DFT results

r2SCAN+D4 gives K₃ClBr₂ [P-3m1] (at 1 gigapascals) an ε(0) of 4.4.
r2SCAN meta-GGA predicts that CsLuRuH₆ [F-43m] has an E_f of -0.18 eV atom⁻¹.
PET-OMat-S (machine-learned potential) predicts that ordered HfGeSe₀.₅S₀.₅ [P4mm] has an atomic volume of 18.3 Å³ per atom.
r2SCAN+SOC gives Fr₂LuAgI₃Br₃ [Fmm2] (remark: doubtful: the cell and its end members may not have kept one structure) a ΔE_mix vs. Fm-3m Fr₂LuAgBr₆ and Fm-3m Fr₂LuAgI₆ of 7.564 meV atom⁻¹.
HSE06 hybrid DFT predicts that ordered GaP₀.₄As₀.₆ [R3m] has a calculated band gap of 1.80 eV. As measured, GaP0.4As0.6 (alloy, F-43m) has a band gap of 1.91 eV (300 K).
PBEsol+DMFT gives MnHfCl₆ [R-3] a largest lasting magnetic moment of any d shell in the paramagnetic regime of 4.859 Bohr magnetons and a maximum instantaneous local moment of a d shell of 4.873 Bohr magnetons.
WC gives W₃Fe₅ [P4/mmm] (at 1.5 gigapascals) a density of states N(E) averaged over approximately E_F ± 0.2 eV of 0.785 states/eV per atom, a spin polarisation in the vicinity of the Fermi level of 6.66 % and a largest local magnetic moment (spin contribution) of 2.011 Bohr magnetons.
r2SCAN meta-GGA gives Ba₂CaTaS₆ [C2/m] a ρ of 4.415 g cm⁻³, a mean nearest-neighbour distance of 2.605 Å, a lattice parameter a of 12.34 Å, a b-axis lattice constant of 6.939 Å, a unit cell dimension c of 7.382 Å and an angle β between the conventional lattice vectors a and c of 125.1 deg.
HSE06 hybrid DFT gives Rh₂CuPb [Fm-3m] an E_f of -0.22 eV atom⁻¹.
GGA-PBEsol predicts that SrMgAu₂Ga₂ [P-3m1] has an E_f of -0.61 eV atom⁻¹.
GGA-PBEsol gives YZrZn2 [Fm-3m] an E_f of -0.26 eV atom⁻¹.
HSE06 hybrid DFT predicts that TiSnS₂Te₂ [C2] has a calculated smallest valence-to-conduction band gap at the same k-point of 1.809 eV and a hole effective mass m_h* harmonically averaged over directions of 1.366 m_0.
BLYP predicts that YPd₂Ga [Fm-3m] has an E_f of -0.80 eV atom⁻¹.
r2SCAN meta-GGA gives Ca₆Te₂S₃Se [C2] (lattice parameters set to Sr₆Te₂S₃Se values) a mean nearest-neighbour distance of 3.025 Å and an average of the 6 shortest interatomic distances from the Ca site of 3.160 Å.
SevenNet-0 (machine-learned potential) gives NbPt2Al [P4/mmm] a frequency of the lowest Γ-point optical mode (negative values denote imaginary frequencies) of 69.82 1/cm.
r2SCAN meta-GGA gives NbVN₂ [Pmm2] ((1+1) SL) an E_f of -1.27 eV atom⁻¹.
rev-vdW-DF2 predicts that B3N2P [C222] has an E_f of -0.57 eV atom⁻¹.
DFT-LDA predicts that BiAsTe [C2/m] (at 1 gigapascals) has a calculated band gap of 0.00 eV.
MACE-MPA-0 (machine-learned potential) predicts that Hf₄CO [P2/m] has an E_f of -1.29 eV atom⁻¹.
DFT-LDA predicts that Ta3RuN4 [P-3m1] has an atomic volume of 10.2 Å³ per atom.
r2SCAN meta-GGA gives Pb₆SSe₃Te₂ [C2/m] a ρ of 7.946 g cm⁻³, a mean nearest-neighbour distance of 3.076 Å, a lattice parameter a of 19.32 Å, a b-axis lattice constant of 4.432 Å, a unit cell dimension c of 8.866 Å and an angle β between the conventional lattice vectors a and c of 103.4 deg.
HSE06 hybrid DFT predicts that ordered BaZn₁.₅Cd₀.₅O₃ [C2] has a frequency of the lowest Γ-point optical mode (negative values denote imaginary frequencies) of 59.29 1/cm.
DFT-LDA gives ordered MgS₀.₂₅Se₀.₂₅Te₀.₅ [R3m] a hole effective mass m_h* harmonically averaged over directions of 0.479 m_0.
r2SCAN meta-GGA gives Ta₆CN₅ [R32] an E_f of -1.18 eV atom⁻¹.